Computed values

Q: What does GGA-PBE give for SrCuNiAs2 (I-4m2)?
A: The DOS near E_F (about ±0.2 eV) is 0.390 states/eV per atom.

Q: What does PBE+D3(BJ) give for a 2D form of Pd3P2S8 (P-3m1) (2 layers)?
A: The CBM effective mass is 2.37 mₑ.

Task: estimate the GGA-PBE result for a (10-10) slab of hexagonal ZrRuP (5.6 Å film) (remark: doubtful: it includes the strain energy of another functional's geometry).
Answer: surface energy 2.23 J/m^2

Q: What does r2SCAN+rVV10 give for MoO3-II?
A: The unit cell dimension a is 3.906 Å, the b-axis lattice constant is 3.677 Å and the length of lattice vector c is 7.072 Å.
Experiment gives it a = 3.954, b = 3.687, c = 7.095 Å (on the paper's own axes).

Task: estimate the PBE0 result for ordered Cd0.4Zn0.6O (R3m).
Answer: calculated largest eigenvalue gap in the neighborhood of the Fermi level 1.892 eV and calculated occupied-unoccupied gap 1.892 eV
Experiment gives Cd0.4Zn0.6O (alloy, wurtzite, P63mc) an optical gap of 2.95 eV (direct, electrodeposited polycrystalline film, optical transmission).

Task: estimate the HSE06@PBE result for a (11-20) slab of CuPt-ordered Ga0.5Al0.5As (4.0 Å film).
Answer: IP 5.82 eV

Task: estimate the PBE+D3(BJ) result for a neutral Zr interstitial in ZrTe2 (P-3m1) (under -0.75% of biaxial strain in the (0001) plane, 27-atom cell, Zr-rich).
Answer: E_f -0.87 eV

Q: What does LAK give for Hf2ZrC2N (C2/m) (remark: doubtful: it includes the strain energy of another functional's geometry)?
A: The E_mix (ref. Hf2ZrN3 and Hf2ZrC3, both C2/m) is -79.12 meV per atom.

Q: What does GGA-PBEsol give for a (100) slab of TiO2(B) (C2/m) (11.6 Å film)?
A: The electron affinity (EA) is 4.38 eV.
When TiO2 (rutile, P42/mnm) is measured, the electron affinity is 4 eV (single crystal, derived from Au barrier height, assuming effective mass 9 m0, Au Schottky barrier).

Q: What does WC give for the (11-20) surface of CSi3 (R3m) (8.3 Å film)?
A: The electron work function is 4.59 eV.

Q: What does DFT-LDA give for a (001) slab of rock salt TiC (Fm-3m) (10.7 Å film)?
A: The DOS near E_F (about ±0.2 eV) is 0.167 states/eV per atom.

Task: estimate the GGA-PBEsol result for a (111) slab of cuprite Cu2O (7.5 Å film).
Answer: IP 5.08 eV
Measurements on the (111) surface of Cu2O (Pn-3m) find an ionisation energy of 5.54 eV (cuprite, simple cubic, (111) face, 300 K, photoemission with 6 eV laser light).

Task: estimate the PBE+D3(BJ) result for ordered Hf0.75Zr0.25Se0.25S0.75Te (Cm).
Answer: average bond length from Se to its 3 closest atoms 2.667 Å and average bond length from S to its 3 closest atoms 2.542 Å

Task: estimate the GGA-PBE result for W5Au3 (Im-3m) (remark: doubtful: the cell is unstable against strain in DFT).
Answer: C11 178.9 GPa, C12 285.8 GPa and C44 161.6 GPa

Q: What does GGA-PBEsol give for Cu2InGaO4 (P-3m1)?
A: The C33 is 413.6 GPa and the C44 is 22.59 GPa.

Task: estimate the r²SCAN result for a (001) slab of B1 ZnO (12.8 Å film).
Answer: IP 5.26 eV
In the lab, ZnO (P63mc) shows an ionisation energy of 7.82 eV (photoemission threshold).

Q: What does GGA-PBEsol give for Fe8Co4Ni3Pd (Pmm2)?
A: The average bond length from Pd to its 12 closest atoms is 2.554 Å.

Q: What does GGA-PBE give for SnGeSi4O12 (C2)?
A: The heat of formation is -2.33 eV atom⁻¹.

Task: estimate the PBE+D3 result for a (100) slab of Cd2ZnS2Se (I-4m2) (6.1 Å film).
Answer: calculated lowest direct bandgap 1.584 eV

Task: estimate the r²SCAN result for a (10-10)-oriented film of KSnAs (about 7 Å thick, with Bi for the outermost As) (remark: doubtful).
Answer: DOS near E_F (about ±0.2 eV) 0.500 states/eV per atom

Task: estimate the PET-MAD-S 1.6 (machine-learned potential) result for a neutral vacancy on the Si sublattice (V_Si) (site 4 of 5) in ordered WGe0.25Si1.75 (Amm2) (36-atom cell, from the pure elements).
Answer: E_f 1.68 eV

Q: What does PW91 give for Ag at the Na position (Ag_Na) in Na2CaOF2 (P4/mmm) (1 in 8)?
A: The substitution energy is 2.22 eV.

Q: What does PBEsol0 give for a neutral O vacancy (next to 1 Ge and 2 Sn) in Sn2SiGeO8 (Immm) (24-atom cell)?
A: The calculated occupied-unoccupied gap is 1.915 eV.

Q: What does GGA-PBE give for a 2D form of HfVS4 (P2/c) (2 layers)?
A: The electron work function is 5.96 eV.